DFT results

Ta3VO10 (space group Pm, no. 6) was studied in LDA, where its effective mass of electrons equals 2.17 m₀.
Within HSE06@PBE, spinel HgAl2Se4 is found to have a computed lowest direct bandgap of 1.266 eV.
AgCuAl6 (space group P4/mmm, no. 123) was studied in PET-OMAD-S (machine-learned potential), where its lowest optical-branch frequency at the BZ center (negative for an imaginary mode) equals 74.89 cm-1.
Within r2SCAN+rVV10, rutile GeO2 (space group P42/mnm, no. 136) is found to have a computed lowest direct bandgap of 2.315 eV. As measured, GeO2 (P42/mnm) has a band gap of 4.6 eV (rutile).
Within PBE+D3(BJ), ordered Cs0.5Rb0.5Cl (space group P4/mmm, no. 123) (remark: doubtful) is found to have a hole effective mass (harmonic mean over directions) of 1.411 m₀.
Within HSE06, ordered In0.5Al0.5Sb (space group I-42d, no. 122) (+3% biaxial strain parallel to (001), zero out-of-plane strain) is found to have a computed E_g of 0.68 eV.
Within PET-OMat-S+D3(BJ) (machine-learned potential), AgIn5Te8 (space group C2) is found to have an atomic volume of 34.4 A^3/atom.
Within PBE0@PBE, LiZnPS4 (space group I-4, no. 82) (under biaxial strain of -4.5% in the (001) plane) is found to have a computed E_g of 4.58 eV. Measurements on unstrained LiZnPS4 (I-4) find a band gap of 3.38 eV (powder, optical gap).
Within LDA, NiCo2Ge2 (space group P3m1) is found to have an enthalpy of formation of -0.27 eV per atom.
Within PBE, GaAlPSb (space group R3m, no. 160) is found to have a C33 of 126.5 GPa and a C44 of 31.50 GPa.
Within PBE, Lu3CuS3Te2 (space group P-62m, no. 189) (under biaxial strain of -1.5% in the (10-10) plane) is found to have an atomic volume of 36.0 A^3/atom.
TiSnS4 (space group P-3m1) was studied in PBE+D3(BJ), where its enthalpy of formation equals -0.95 eV per atom.
Within rev-vdW-DF2, CdGeTeSe (space group P-6m2) is found to have a computed E_g of 0.00 eV.
ordered ZnS0.5Se0.5 (space group P-4m2, no. 115) was studied in PBEsol (remark: doubtful: it includes the strain energy of another functional's geometry), where its enthalpy of formation equals -0.73 eV per atom.
Within PET-MAD-S 1.6 (machine-learned potential), Li2AuSn (space group F-43m) is found to have a lowest optical-branch frequency at the BZ center (negative for an imaginary mode) of 112.0 cm-1.
Within PET-OMat-S (machine-learned potential), Al3B5N8 (space group Imm2, no. 44) (remark: doubtful: it includes the strain energy of another functional's geometry) is found to have an enthalpy of formation of -0.76 eV per atom.
ZrMoTe4 (space group P2/m) was studied in rev-vdW-DF2, where its enthalpy of formation equals -0.45 eV per atom.
Within PET-OMat-S (machine-learned potential), Na4SeSO8 (space group F222) is found to have an atomic volume of 13.9 A^3/atom.
ZrNiCu (space group P-62m, no. 189) was studied in SevenNet-0 (machine-learned potential) (remark: doubtful: it relaxed to a cell whose proportions differ from the given one's by over 8%; without LO-TO splitting), where its top zone-centre optical mode equals 249 cm-1.
ScGa3O6 (space group Cm, no. 8) was studied in PBEsol, where its effective mass of electrons equals 0.30 m₀.
Within PBE0@PBE, beta-GaAlO3 (under uniaxial strain of +3% in the [010] direction, other dimensions fixed) is found to have a computed lowest direct bandgap of 5.363 eV. When GaAlO3 (alloy, R-3c) is measured, the band gap is 6.45 eV (film, XPS energy-loss onset).
BaTiO3 (space group Pm-3m, no. 221) (lattice fixed to that of SrTiO3) was studied in PBE, where its computed lowest direct bandgap equals 1.966 eV. In experiments on unstrained BaTiO3 (Pm-3m), the band gap is 3.41 eV (thermal gap from high-temperature equilibrium conductivity (above 600 C), conductivity minimum vs PO2).
Within PBE, In3Ag5O4 (space group C2/m, no. 12) (pressurized to 5 GPa) is found to have a lattice parameter a of 8.672 Å, a b lattice parameter of 6.634 Å, a unit cell dimension c of 6.956 Å, a mass density of 7.870 g cm⁻³, a mean nearest-neighbour distance of 2.196 Å and an average distance from the Ag site to its 2 nearest neighbors of 2.263 Å.
VAsBr (space group P3m1) (-2% uniaxial strain along [1-100]) was studied in optB88-vdW, where its electronic DOS in a window of about ±0.2 eV centered on the Fermi energy equals 0.713 states/eV per atom, its average Fermi velocity equals 2.324 10⁵ m/s, its spin polarisation near the Fermi level equals 17.02 % and its highest spin moment of any atom equals 0.642 μ_B.